First-principles data

Task: estimate the PET-OMat-S (machine-learned potential) result for Ga2 La3 Ni4 [No. 12].
Answer: E_form -0.5 eV/atom

Q: What does TM give for Ag3 Br4 Cl1 [No. 8] (remark: doubtful: it includes the strain energy of another functional's geometry)?
A: The E_form is -0.4 eV/atom.

Task: estimate the r²SCAN+rVV10 result for B4 N1 P3 [No. 44].
Answer: E_form -0.2 eV/atom

Task: estimate the r²SCAN+D4+SOC result for In4AlP4Sb [Imm2] (remark: doubtful: it includes the strain energy of another functional's geometry).
Answer: E_form -0.4 eV/atom

Task: estimate the SevenNet-0 (machine-learned potential) result for BaSbO3 [R-3].
Answer: E_form -2.1 eV/atom

Task: estimate the rSCAN result for Al2 As1 Sb1 [No. 6] (remark: doubtful: it includes the strain energy of another functional's geometry).
Answer: E_form -0.4 eV/atom

Q: What does HSE06+D3(BJ) give for As2 S1 Te2 [No. 2] (remark: doubtful: it includes the strain energy of another functional's geometry)?
A: The E_form is 0.0 eV/atom.

In experiments on VCl3 (R-3), the formation enthalpy is -580.7 kJ/mol (298 K).
Task: estimate the r²SCAN+D3(BJ) result for vanadium(III) chloride [No. 12].
Answer: E_form -1.7 eV/atom

Task: estimate the SevenNet-0 (machine-learned potential) result for S2 Sc3 Se1 [No. 71].
Answer: E_form -1.8 eV/atom

In the lab, TiO2 (P42/mnm) shows a formation enthalpy of -943.9 kJ/mol (298 K, CODATA review of thermochemical data).
Q: What does SevenNet-l3i5 (machine-learned potential) give for titanium dioxide(B) [No. 12]?
A: The E_form is -3.1 eV/atom.

Task: estimate the optB88-vdW result for Ge4 Pt3 Sr2 Zn1 [No. 115] (remark: doubtful: it includes the strain energy of another functional's geometry).
Answer: E_form -0.7 eV/atom

Task: estimate the RPA@r²SCAN result for B4 Cr1 Mo3 [No. 8].
Answer: E_form -0.5 eV/atom

Task: estimate the DFT-LDA result for Zr4TiIn3 [I4/mmm] (remark: doubtful: it includes the strain energy of another functional's geometry).
Answer: E_form -0.3 eV/atom

Task: estimate the r²SCAN result for Al4 La3 Lu1 O12 [No. 229].
Answer: E_form -3.6 eV/atom

Task: estimate the OFR2 result for YIr2GaSi [P4/nmm] (remark: doubtful: it includes the strain energy of another functional's geometry).
Answer: E_form -1.0 eV/atom

Q: What does optB88-vdW give for Ca4MgAg [P4/mmm] (remark: doubtful: it includes the strain energy of another functional's geometry)?
A: The E_form is -0.2 eV/atom.

Task: estimate the HSE result for Ga1 Ru1 Sr2 [No. 160].
Answer: E_form -0.2 eV/atom

Task: estimate the HSE result for MgZnCd2O4 [Pmmm] (remark: doubtful: it includes the strain energy of another functional's geometry).
Answer: E_form -1.5 eV/atom

Q: What does r²SCAN+SOC give for Ag1 Ca1 Sr1 [No. 12]?
A: The E_form is -0.2 eV/atom.

Task: estimate the HSE result for Au2 Cu1 Ta1 [No. 99] (remark: doubtful: it includes the strain energy of another functional's geometry).
Answer: E_form 0.0 eV/atom

Task: estimate the GGA-PBEsol result for Al3 As4 Ga3 P2 [No. 25].
Answer: E_form -0.4 eV/atom

Q: What does GGA-PBEsol give for BaIr2B2 [I4/mmm]?
A: The E_form is -0.5 eV/atom.

Q: What does HSE give for Ba1 Ca6 Se8 Sr1 [No. 44]?
A: The E_form is -2.2 eV/atom.

Q: What does HSE give for Heusler ScPd2Sn [No. 225] (remark: doubtful: it includes the strain energy of another functional's geometry)?
A: The E_form is -1.1 eV/atom.